Computed values

[SevenNet-l3i5 (machine-learned potential)] CrNbCN (P4/mmm): volume = 10.2 Å3/atom
[PBEsol+DMFT] Mn2P2O7 (P21/c): largest long-lived d-shell local moment in the paramagnetic state = 4.873 Bohr magnetons, highest instantaneous on-site magnetic moment of the d electrons = 4.885 Bohr magnetons
[PET-OMat-S (machine-learned potential)] CoSi₂Ta₂ (P4/mbm, no. 127): Hill-averaged shear modulus GH = 115.3 GPa, Hill-averaged Young's modulus = 291.3 GPa, C11 = 345.5 GPa, C12 = 146.5 GPa, C13 = 141.8 GPa, C33 = 297.8 GPa
[PET-OMat-S (machine-learned potential)] Co₄PSi₃Y₂ (P4mm, no. 99): volume = 14.4 Å3/atom
[HSE06 hybrid DFT] Cr7Ge (Pm-3): ΔEf = 0.97 eV atom⁻¹
[r2SCAN meta-GGA] TaRhCoZn (F-43m): mean density of states in a window of roughly ±0.2 eV centred on EF = 0.414 states/eV per atom, mean magnitude of the group velocity on the Fermi surface = 3.081 10⁵ m/s, spin polarisation in the vicinity of the Fermi level = 87.47 %, highest spin magnetic moment among all atomic sites = 1.277 Bohr magnetons
[DFT (PBEsol)] AsLu₂Te (P-3m1, no. 164): volume = 24.4 Å3/atom
[HSE06 hybrid DFT] MnS₄Zr₂ (Fd-3m, no. 227), spins alternating (001) planes: net magnetization = 0.00 Bohr magnetons per atom
[HSE06 hybrid DFT] MgO₂Sc₆Zn (Fm-3m, no. 225), +0.8% biaxial strain in the (110) plane: mean density of states in a window of roughly ±0.2 eV centred on EF = 0.418 states/eV per atom, E(ε) − E(0) = 1.583 meV atom⁻¹, average in-plane stress (σxx + σyy)/2 (tensile > 0) = 1.788 GPa
[PET-MAD-S 1.6 (machine-learned potential)] ZrSi2 (Cmcm), +2% biaxial strain in the (010) plane: volume = 17.2 Å3/atom; vs experiment: unstrained ZrSi2 (Cmcm): volume 16.79 Å³/atom (diffraction)
[r2SCAN+rVV10] Cu₂GaY₄Zn (R-3m, no. 166): mean density of states in a window of roughly ±0.2 eV centred on EF = 0.666 states/eV per atom
[SevenNet-l3i5 (machine-learned potential)] Mg₇MnO₈ (P4/mmm, no. 123): volume = 9.9 Å3/atom
[r2SCAN meta-GGA] LaNbO₆Sr₂ (C2/m, no. 12) (remark: doubtful): conduction-band effective mass = 0.93 m_0
[rev-vdW-DF2] SSe₅Sn₅Te₄ (P3m1, no. 156), +2% biaxial strain in the (0001) plane, other dimensions held: mean density of states in a window of roughly ±0.4 eV centred on EF = 0.395 states/eV per atom, E(ε) − E(0) = 6.637 meV atom⁻¹, average in-plane stress (σxx + σyy)/2 (tensile > 0) = 1.845 GPa
[DFT (PBEsol)] N₈Si₃Zr₃ (R3, no. 146): hole conductivity effective mass (directional harmonic mean) = 1.461 m_0
[HSEsol] BaPb₆ (Cmcm, no. 63): theoretical band gap = 0.00 eV
[PBEsol+DMFT] AsCoRh₂ (I4/mmm, no. 139), on the lattice of Rh2CoSb: theoretical band gap = 0.00 eV
[DFT (PBEsol)] Al₂As₇B₃Ga₂ (R3m, no. 160), +3% biaxial strain in the (0001) plane: E(ε) − E(0) = 18.41 meV atom⁻¹, average in-plane stress (σxx + σyy)/2 (tensile > 0) = 4.993 GPa
[GLLB-SC] B₄Mg (Pnma, no. 62): hole conductivity effective mass (directional harmonic mean) = 0.267 m_0
[PET-OMat-S (machine-learned potential)] CeMnOTe₂ (C2/m, no. 12) (remark: without LO-TO splitting): ω_max(Γ) = 348 cm-1
[r2SCAN meta-GGA] Co₂Ge₃Pd₅Si (P3m1, no. 156), on the lattice of Ni5Co2SiGe3: mean density of states in a window of roughly ±0.4 eV centred on EF = 0.412 states/eV per atom
[DFT (PBEsol)] KRb3Li4Te4 (I4mm), -1.5% biaxial strain in the (001) plane: conduction-band effective mass = 0.23 m_0
[HISS] Cu₂DyLaSi₂ (P-3m1, no. 164): net magnetization = 0.78 Bohr magnetons per atom
[revM06] Cd₂GaLiTe₄ (I-4, no. 82): volume = 32.2 Å3/atom